Simulation summary

formula, symmetry, case, functional, remark, result, measured
Au5Zn4Ge, P4/mmm, -, DFT-LDA, -, density of states within about 0.2 eV of the Fermi level 0.227 states/eV per atom, -
TiRu, Imma, -, DFT (PBEsol), -, energy of formation -0.52 eV/atom, TiRu (Pm-3m): formation enthalpy = -154 kJ/mol (calorimetry)
Ta₂PdS₆, C2/m, +2% biaxial strain in the (100) plane, N12, -, density of states within about 0.2 eV of the Fermi level 0.080 states/eV per atom, -
KCuPS₄, I-4, -, WC, doubtful, volume 24.1 Å³/atom, -
In₄GaN₂As₃, Cm, -, DFT (r2SCAN), -, density 6.108 g/cm³; mean distance to the nearest neighbour 2.293 Å; lattice constant a 21.11 Å; lattice constant b 3.892 Å; lattice constant c 5.333 Å; β of the conventional cell 104.0 °, -
InAl₄P₄As, I-4, -, GFN1-xTB (tight binding), -, shear modulus (Hill average) 31.62 GPa; Young's modulus (Hill average) 82.30 GPa; elastic constant C11 103.9 GPa; elastic constant C12 47.68 GPa; elastic constant C13 54.90 GPa; elastic constant C33 98.39 GPa, -
MoWZr2S8, P3m1, -, r2SCAN-L, -, density of states within about 0.4 eV of the Fermi level 0.240 states/eV per atom, -
TaSb, P2₁3, -, r2SCAN-L, -, density of states within about 0.2 eV of the Fermi level 0.734 states/eV per atom, -
ZnSb₂, P-3m1, -, hybrid DFT (HSE06), -, density of states within about 0.2 eV of the Fermi level 0.337 states/eV per atom; mean Fermi velocity 10.04 10⁵ m/s, -
GeBiSbTe₄, Cm, -3.6% biaxial strain in the (100) plane, r2SCAN+rVV10, -, volume 31.0 Å³/atom, -
La₂PdCuO₆, R-3, -, SOGGA, -, density of states within about 0.2 eV of the Fermi level 0.490 states/eV per atom, -
Pd₅Cu₃, I4mm, -, r2SCAN+D3(BJ)-ATM, -, density of states within about 0.2 eV of the Fermi level 0.866 states/eV per atom, -